Calculated properties

We ran HSE06@PBE on monoclinic WMo<sub>3</sub>O<sub>12</sub> in Pm (uniaxial strain ∥ [100]: +1.2%) and found that its theoretical E<sub>gap</sub> is 3.19 eV.

We ran DFT-LDA on orthorhombic CoNi<sub>3</sub>Si<sub>8</sub> in Cmmm ((001)-plane biaxial strain: -0.5%) and found that its theoretical E<sub>gap</sub> is 0.00 eV.

Measurements on Mo2S3Se (alloy, P63/mmc) find an optical gap of 1.79 eV (1 layer, photoluminescence). We ran HSE06 hybrid DFT on Mo2S3Se in Pmm2 and found that its theoretical E<sub>gap</sub> is 1.26 eV.

When BaSrHf2O6 in P4/mmm (+1.6% uniaxial strain along [100]) is calculated with GLLB-SC, the theoretical E<sub>gap</sub> is 6.65 eV.

When hexagonal CdSiN<sub>2</sub> in P-6m2 (constrained to the ZnSiN<sub>2</sub> lattice) is calculated with PBE+D3+SOC, the theoretical E<sub>gap</sub> is 0.00 eV.

We ran RPBE on cubic Pd<sub>2</sub>AuBi in Fm-3m and found that its theoretical E<sub>gap</sub> is 0.00 eV.

In the lab, C (Fd-3m) shows a band gap of 5.5 eV (diamond, 300 K). When cubic diamond (C) is calculated with AM05, the theoretical E<sub>gap</sub> is 4.03 eV.

When Ge3Si3N8 in Pm (+1.2% biaxial strain in the (100) plane) is calculated with GGA-PBE, the theoretical E<sub>gap</sub> is 2.81 eV.